Calculated properties

## 4H-Ag (space group P6$_3$/mmc, hexagonal), -2% uniaxial strain along [0001]
revTPSS results
volume per atom: 16.5 Å³/atom
experimental value: unstrained Ag (P63/mmc): volume = 18.04 Å³/atom (diffraction)

## rhombohedral As$_2$Te$_3$, +2.25% biaxial strain in the (0001) plane, other dimensions held
HSE06+D3 results
theoretical direct gap E$_g$,dir: 0.396 eV
elastic strain energy: 9.825 meV/atom
mean in-plane stress (negative in compression): 2.459 GPa
experimental value: unstrained As2Te3 (monoclinic, C2/m): band gap = 1.0 eV (0 K)

## Mg-La-Ni compound Mg$_2$LaNi (space group Cmcm, orthorhombic)
r2SCAN results
volume per atom: 22.2 Å³/atom
experimental value: volume = 22.75 Å³/atom (diffraction)

## sodium lithium yttrium sulfide (NaLi$_2$Y$_3$S$_6$) (space group C2/m, monoclinic)
r2SCAN results
remark: doubtful
electron band mass: 0.51 m_0